First-principles data

| Compound | Space group | System | Functional | Remark | Magnetic moment [μB per atom] | lab value |
|---|---|---|---|---|---|---|
| PtTiSi | F-43m | - | r2SCAN | - | 0.09 | - |
| Zr2FePd3 | R-3m | - | optB86b-vdW | - | 0.25 | - |
| TiYAl$_2$O$_6$ | P4/mmm | external pressure of 20 GPa | WC | - | 0.10 | - |
| iron(II) fluoride | P4$_2$/mnm | lattice fixed to that of CoF$_2$ | PBEsol+U | - | 1.33 | FeF2 (amorphous): saturation moment per atom = 1.3 μB (film, approximate; saturated at high field, below 21 K, magnetization) |
| KTiOTe | Pmm2 | on the lattice of KTiOSe | PBE | - | 0.26 | - |
| FeCoPtNi | Pmm2 | - | PBEsol | - | 1.36 | Fe0.25Co0.25Ni0.25Pt0.25 (alloy, Fm-3m): saturation moment per atom = 1.456 μB (50 K, isothermal magnetization curve) |
| La$_2$Co$_3$Si$_2$ | P2$_1$/c | - | PBE | - | 0.07 | - |
| MnNi3Al2 | P4/mmm | -2.25% uniaxial strain along [100] | r2SCAN | - | 0.77 | - |
| TiCo$_2$Ni | P4/mmm | biaxial ε$_∥$ = +0.8%, (100) plane | LDA | - | 0.35 | - |
| Co$_5$Ge$_2$Si$_3$ | P4/mmm | biaxial ε$_∥$ = +2.25%, (001) plane | PBE | - | 0.21 | - |
| Co$_3$Ni$_4$Cu$_3$ | P3m1 | biaxial ε$_∥$ = -3%, (0001) plane | AM05 | - | 0.64 | - |
| Co2Cu3 | R-3m | - | PBE | - | 0.64 | - |
| PbRuO3 | Imma | - | PBEsol | - | 0.19 | - |
| Fe$_3$Ge | Fm-3m | - | PBE | - | 1.36 | saturation moment per atom = 1.323 μB (saturation magnetisation) |
| Au$_2$Zr$_2$MnF$_{14}$ | C2/m | - | r2SCAN | - | 0.26 | - |
| VMn2Sn | Ama2 | - | r2SCAN | doubtful | 1.05 | - |
| Fe3AsO4F3 | R3 | - | PBE+U | - | 0.00 | - |
| vanadium(III) oxyfluoride | P2$_1$/c | - | LDA | - | 0.67 | - |
| Fe$_6$CoNi | P4/mmm | - | LDA | - | 2.16 | - |
| lead iron tantalate | Pmm2 | +2% equibiaxial strain in (010), other strain components zero | rSCAN | not the ground state | 0.50 | - |
| MnPtAgGe | F-43m | - | PBEsol | - | 1.03 | - |
| B1 iron(II) oxide | - | biaxial ε$_∥$ = +1.6%, (111) plane | r2SCAN | - | 2.00 | - |
| FeCoPdNi | Pmmm | - | PBEsol | - | 1.41 | Fe0.25Co0.25Ni0.25Pd0.25 (alloy, Fm-3m): saturation moment per atom = 1.458 μB (50 K, isothermal magnetization curve) |
| WNbCo$_6$ | P-6m2 | - | PBEsol | - | 0.00 | - |
| Mn$_2$NiS$_2$Se | P3m1 | biaxial ε$_∥$ = +2%, (11-20) plane | revPBE | doubtful | 1.29 | - |
| MnAu$_2$ | I4/mmm | - | LDA | - | 1.32 | saturation moment per atom = 1.13 μB (tetragonal, in a saturating field, field-induced ferromagnetic state, fields up to 300 kOe, pulsed-field magnetization) |
| TaV$_2$MoS$_6$ | R3 | - | LDA | - | 0.00 | - |
| MnRhGe | P-62m | - | PBEsol | - | 1.29 | - |
| FeNiBi$_2$O$_8$ | Imm2 | - | PBE+U | - | 0.51 | - |
| CdMn$_2$P$_2$O$_{10}$ | Fddd | - | PBE+U | - | 0.40 | - |
| PtFe2 | P-3m1 | - | LAK | - | 2.11 | - |
| vanadium(II) fluoride | P4$_2$/mnm | - | PBE+U | - | 1.00 | - |